Calculated properties

Task: estimate the PBE+D3(BJ) result for NbS4W (space group R3m) (pressurized to 1.5 GPa).
Answer: lattice constant a 3.213 Å, lattice constant c 34.84 Å, density 6.476 g/cm³, mean distance to the nearest neighbour 2.428 Å and mean distance from the W site to its 6 nearest neighbours 2.414 Å

Task: estimate the PBE result for Hf2NbSc (space group Pmm2) (biaxially strained by -1.5% in the (001) plane).
Answer: lattice constant a 3.071 Å, lattice constant b 4.914 Å, lattice constant c 5.627 Å, density 9.677 g/cm³, mean distance to the nearest neighbour 3.006 Å and shortest distance from Hf to its first shell of neighbours 2.968 Å

Q: What does LDA give for In2Ga2AlN5 (space group R3m) (+2% uniaxial strain along [11-20])?
A: The lattice constant a is 3.058 Å, the lattice constant c is 37.69 Å, the density is 7.509 g/cm³, the mean distance to the nearest neighbour is 2.121 Å, the shortest distance from Ga to its first shell of neighbours is 2.074 Å and the longest distance from Ga to its first shell of neighbours is 2.182 Å.

Task: estimate the PBEsol result for a two-dimensional crystal of BiSbSe2Te.
Answer: lattice constant a 4.135 Å, mean distance to the nearest neighbour 2.885 Å, height between the outermost atoms 7.186 Å, shortest distance from Te to its first shell of neighbours 3.127 Å and longest distance from Te to its first shell of neighbours 3.212 Å

Q: What does PBE+U give for CoCu5O4 (space group Aea2)?
A: The lattice constant a is 4.709 Å, the lattice constant b is 10.29 Å and the lattice constant c is 10.31 Å.

Q: What does PBEsol give for BaHf2O6Sr (space group P4/mmm) (biaxially strained by +1% in the (110) plane)?
A: The lattice constant a is 4.132 Å, the lattice constant c is 8.332 Å, the density is 7.915 g/cm³, the mean distance to the nearest neighbour is 2.233 Å, the shortest distance from Hf to its first shell of neighbours is 2.054 Å and the longest distance from Hf to its first shell of neighbours is 2.112 Å.

Task: estimate the PBE result for B4ErFe (space group Pbam).
Answer: lattice constant a 5.862 Å, lattice constant b 11.34 Å and lattice constant c 3.351 Å
When B4ErFe (Pbam) is measured, a = 5.876, b = 11.37, c = 3.382 Å (polycrystal, powder X-ray diffraction, on the paper's own axes).

Q: What does r2SCAN give for rock salt CaS (space group Fm-3m) (pressurized to 1.5 GPa)?
A: The lattice constant a is 5.660 Å, the density is 2.643 g/cm³, the mean distance to the nearest neighbour is 2.830 Å, the shortest distance from Ca to its first shell of neighbours is 2.830 Å, the longest distance from Ca to its first shell of neighbours is 2.830 Å and the change in volume is -2.301 %.
Experimentally, CaS (Fm-3m) at ambient pressure has a = 5.697 Å. Experimentally, CaS (oldhamite, Fm-3m) at ambient pressure has a density of 2.602 g/cm³ (at STP).

Q: What does PBEsol give for C2Ge2NbSi3 (space group P3m1) (pressurized to 15 GPa)?
A: The lattice constant a is 2.975 Å, the lattice constant c is 13.52 Å, the density is 5.550 g/cm³, the mean distance to the nearest neighbour is 2.055 Å and the mean distance from the Nb site to its 10 nearest neighbours is 2.822 Å.

Q: What does PBE give for beta′-AuZn?
A: The lattice constant a is 3.188 Å, the density is 13.45 g/cm³ and the mean distance to the nearest neighbour is 2.761 Å.
Measurements on it find a = 3.152 Å (CsCl type (B2)).

Q: What does PBEsol give for CHfNZr (space group R3m)?
A: The lattice constant a is 3.240 Å, the lattice constant c is 15.89 Å, the density is 10.19 g/cm³ and the mean distance to the nearest neighbour is 2.281 Å.

Q: What does r2SCAN give for Si7Sn5 (space group Cm) (biaxially strained by +2% in the (001) plane)?
A: The lattice constant a is 18.60 Å, the lattice constant b is 4.241 Å, the lattice constant c is 8.308 Å, the density is 4.118 g/cm³, the mean distance to the nearest neighbour is 2.502 Å and the shortest distance from Si to its first shell of neighbours is 2.381 Å.